Calculated properties

formula & space group & case & functional & volume [Å3/atom] & lab value \\
\hline
InP & P42/mnm & - & LDA & 26.3 & InP (F-43m): volume = 25.41 Å³/atom (diffraction) \\
Hg4CdSe2Te3 & Imm2 & - & Stillinger-Weber (force field) & 31.4 & - \\
Ta2NbPtS8 & Pmm2 & - & r²SCAN+rVV10 & 19.7 & - \\
Pd2AlSn3 & Pn-3m & - & PBEsol & 20.9 & - \\
Ti3Mo3Sb2 & R32 & - & HSE06 & 16.4 & - \\
Mg2La2Ag3AuGa2 & C2 & - & r²SCAN & 22.3 & - \\
Ba3InN & Pm-3m & - & MACE-MPA-0 (machine-learned potential) & 36.5 & - \\
Cd2Hg4SeS5 & Cm & - & r²SCAN & 26.4 & - \\
ScLiGa2 & R-3m & - & MS-PBEl & 17.8 & - \\
VRu2Zn & P4/mmm & at 16 GPa & r²SCAN & 12.5 & - \\
γ′-tetracobalt nitride & - & biaxially strained by +2.4% in the (001) plane & r²SCAN+rVV10 & 10.4 & - \\
Al5P2AsN2 & I-4m2 & 3 GPa & r²SCAN & 15.7 & - \\